Crystal, Symmetry, Case, Theory, Volume [Å³/atom], observed
C1 La1 Re2 Si1, No. 63, -, SevenNet-l3i5 (machine-learned potential), 16.6, -
Ag1 Ti3, No. 221, +1% biaxial strain in the (001) plane, DFT-PBE, 17.3, unstrained Ag1 Ti3 (P4/mmm): volume = 17.31 Å³/atom (diffraction)